Computed values

1. CaRhSn2 in P21/m, monoclinic: GGA-PBEsol average DOS within approximately ±0.4 eV of the Fermi level 0.399 states/eV per atom
2. (11-20)-oriented Sc4Au2CuGa surface in R-3m, rhombohedral, d_slab = 4.7 Å: HSE12s electron work function 3.8 eV
3. Y5SbSe4 in C2/m: r²SCAN cell length a 7.188 Å, unit cell dimension b 20.63 Å, cell length c 4.145 Å
4. Pd3S in Cmcm, orthorhombic, P replacing S (P_S), 1-in-8 replacement: HISS average DOS within approximately ±0.4 eV of the Fermi level 0.271 states/eV per atom
5. TaSn2S3Te3 in Cm, monoclinic: HSE06+D3(BJ) average DOS within approximately ±0.4 eV of the Fermi level 0.270 states/eV per atom
6. NbSe5 in Cmcm, orthorhombic: HISS theoretical electronic band gap 0.0 eV
7. (001)-oriented LaPd2Au surface in Pmma, orthorhombic, d_slab = 13.7 Å: r²SCAN ⟨dNN⟩ 2.761 Å, film thickness measured between the outermost atomic centers 12.04 Å, smallest interatomic separation 2.671 Å
8. (10-10)-oriented Ti3Co2Cu surface in P-3m1, trigonal, d_slab = 10.9 Å: GGA-PBEsol average DOS within approximately ±0.2 eV of the Fermi level 1.152 states/eV per atom, largest local spin magnetic moment μ_spin 0.000 μB
9. SnGeSb4Te8, Bi substituting for Te (site 1 of 4) in a sheet, 1 in 16: r²SCAN substitutional energy 1.2 eV
10. La2Ir4Sn3Ge in P-4m2, tetragonal, neutral Ir vacancy (V_Ir) (site 3 of 3), 30-atom supercell: GGA-PBEsol average DOS within approximately ±0.4 eV of the Fermi level 0.562 states/eV per atom
11. PoBiBr in P3m1, trigonal: HISS+SOC theoretical smallest valence-to-conduction band gap at the same k-point 0.321 eV
12. full-Heusler Co2FeSi: DFT-LDA average DOS within approximately ±0.4 eV of the Fermi level 1.251 states/eV per atom, spin polarisation near the Fermi level -65.07 %, largest local spin magnetic moment μ_spin 2.526 μB [experimental value: ordered moment = 2.6 μB (L2_1 full Heusler, for Fe, 300 K, XMCD at L2)]
13. MgHg4STe4 in I-4m2, tetragonal: r²SCAN formation energy -0.4 eV/atom
14. CdSiSb2 in I-42d, tetragonal, vanadium replacing Si, 1-in-8 replacement: r2SCAN+D3(BJ)-ATM (remark: doubtful) substitutional energy 0.7 eV
15. L12 Pt3Sn in Pm-3m, cubic, Cd replacing Sn (Cd_Sn), 1-in-8 replacement: r2SCAN+SOC average DOS within approximately ±0.4 eV of the Fermi level 0.391 states/eV per atom
16. BaMgS2 in Pmmn, (010) surface, 12.5 Å film: HISS theoretical electronic band gap 3.4 eV
17. Ca4Pt3 in R-3m, rhombohedral: WC (remark: doubtful: it includes the strain energy of another functional's geometry) formation energy -0.8 eV/atom
18. ScNi6P4 in P-6m2, neutral H interstitial, 33-atom cell: HSE average DOS within approximately ±0.4 eV of the Fermi level 0.297 states/eV per atom
19. Ba2Sr4Bi3O2 in I4/mmm: HSE (remark: doubtful: it includes the strain energy of another functional's geometry) formation energy -1.6 eV/atom
20. monazite-type lanthanum orthoarsenate in P21/c, monoclinic, Si replacing As (Si_As), 1-in-4 replacement: r2SCAN+D3(BJ) (remark: doubtful: it includes the strain energy of another functional's geometry) substitutional energy -2.2 eV
21. HfRh2Ag in P4/mmm, tetragonal, neutral Ag vacancy (V_Ag), 32-atom supercell: HSE average DOS within approximately ±0.4 eV of the Fermi level 0.612 states/eV per atom
22. Ta9VGe6 in Amm2, orthorhombic, neutral Ta vacancy (Vac_Ta) (next to 6 Ge, 7 Ta and 1 V), 32-atom supercell: r²SCAN mean outward relaxation of the nearest neighbours around the defect -0.026 Å, largest displacement of a host atom 0.355 Å
23. (11-20)-oriented Mg2Cd2Se3Te surface in R3m, rhombohedral, d_slab = 8.7 Å: r²SCAN theoretical electronic band gap 2.2 eV
24. Ta5Pd in Cmmm, orthorhombic: EAM (force field) B0 184 GPa